DFT results

HSE06@PBE gives the neutral Mo vacancy (V_Mo) in a sheet of MoS2 (36-atom simulation cell, biaxially strained in-plane by +1.5%) an IP of 6.1 eV.
DFT (PBEsol) predicts that HfMoN2O2 (space group C2/m, No. 12) has a conduction-band effective mass of 0.70 m_e.
DFT (PBEsol) predicts that Fe2Co (space group R32, No. 155) has a lattice parameter along the a axis of 4.198 Å and a cell parameter along the c axis of 11.56 Å.
DFT (r2SCAN) predicts that the neutral Cu vacancy (V_Cu) (next to 4 As and 6 Cu) in SrCu4As2 (space group R-3m, No. 166) (supercell of 28 atoms) has a DOS near EF (about ±0.4 eV) of 0.210 states/eV per atom.
DFT (PBEsol) gives the (100) surface of Ni2GeSi (space group P21) (4.6 Å film) a mean nearest-neighbour (NN) spacing of 2.331 Å, a geometric slab thickness excluding atomic radii of 3.201 Å and a shortest interatomic distance of 2.272 Å.
DFT (PBE) predicts that the (11-20) surface of AgGaO2 (space group P3m1) (7.8 Å film) has an electron affinity (EA) of 5.2 eV.
r2SCAN+SOC gives the (100) surface of ThSbTe (space group P4/nmm) (4.4 Å film) (remark: doubtful: it includes the strain energy of another functional's geometry) a γ_surf of 0.6 J/m².
DFT-LDA gives the neutral Nb vacancy (V_Nb) in Ta2NbC3 (space group P-3m1, No. 164) (supercell of 24 atoms) a mean radial shift ⟨Δr⟩ of the defect's first neighbours (negative if inward) of 0.030 Å and a largest atomic shift in the host crystal of 0.102 Å.
DFT (PBEsol) predicts that Ti on the In site (Ti_In) in InGa2N3 (space group P63mc, No. 186) (1 in every 6 substituted) has a ΔE_sub of -2.8 eV.
DFT-LDA predicts that H on the C site (H_C) (site 1 of 3) in SiC7 (space group P-42m, No. 111) (biaxial ε∥ = +0.8% on (001), doping level 1/28) (remark: doubtful: it includes the strain energy of another functional's geometry) has a ΔE_sub of 0.6 eV.
DFT-LDA predicts that a (11-20)-oriented Al2NP surface (space group P3m1, No. 156) (thickness t = 5.2 Å) has a γ_surf of 0.9 J/m².
PET-OMat-S (machine-learned potential) predicts that RuNiAl3 (space group I4mm) has a stiffness matrix element C44 of 104.9 GPa, a Poisson's ratio (Voigt–Reuss–Hill average) of 0.261, a vL (polycrystal) of 6.801 km/s, a S-wave velocity of the polycrystalline material of 3.866 km/s and a θD from elastic constants of 539.7 K.
DFT (r2SCAN) gives the (010) surface of GeSiO4 (space group Cmmm) (6.1 Å film) an IP of 8.3 eV.
hybrid DFT (HSE06) gives Rh substituting for Pd in Na2PdC2 (space group P-3m1) (1 in 6) a calculated occupied-unoccupied gap of 0.831 eV, a total spin magnetic moment of the cell of 1 μ_B and a largest local magnetic moment (spin contribution) of 0.789 μ_B.
PET-OMat-S (machine-learned potential) predicts that ordered NaZn0.5Hg0.5As (space group P-4m2, No. 115) has an atomic volume of 23 Å^3/atom.
DFT (PBEsol) gives LiH (space group Fm-3m, No. 225) an average high-frequency dielectric constant of 4.727, a long-wavelength refractive index n∞ averaged over polarisation directions of 2.174 and a refractive index difference ne − no of 0.000. In experiments on LiH (Fm-3m), the electronic permittivity is 3.61 and the refractive index is 1.9 (prism indices at 436-589 nm extrapolated to infinite wavelength).
DFT (PBE) gives the neutral B self-interstitial (B_i) in cristobalite-type BPO4 (supercell size: 30 atoms, reference: pure elements) a formation energy E_f of 4.1 eV.
DFT (PBE) gives Fe2O3 (space group R-3c, No. 167) (remark: doubtful: it includes the strain energy of another functional's geometry) a ΔHf of -1.3 eV/atom. In the lab, Fe2O3 (α, R-3c) shows a formation enthalpy of -824.2 kJ/mol (298 K).
PBE+D3(BJ) predicts that a 2D form of ordered Hf0.5Ti0.5SSe (space group P2/m, No. 10) (2-layer stack) has an energy of cleavage of 0.5 J/m².
DFT (PBE) predicts that ordered Sc0.25Al0.5In0.25N (space group Cmmm, No. 65) (remark: doubtful) has an orientationally averaged effective hole mass (harmonic average) of 0.514 m_e.
PET-OMat-S (machine-learned potential) gives Hf2TaSi9C12 (space group P31m, No. 157) an atomic volume of 12 Å^3/atom.
DFT (PBE) predicts that GdPtBi (space group F-43m, No. 216) has a lattice parameter along the a axis of 6.792 Å. In the lab, it shows a = 6.68 Å (single crystal, X-ray diffraction).
AM05 gives a (10-10)-oriented 1T-PtTe2 surface (thickness t = 3.5 Å) a calculated lowest direct bandgap of 1.139 eV. Measurements on PtTe2 (layered 1T, P-3m1) find a band gap of 0.5 eV (monolayer, scanning tunneling spectroscopy).
DFT (PBEsol) gives Ti4Co3IrSb4 (space group P-43m, No. 215) a ΔHf of -0.7 eV/atom.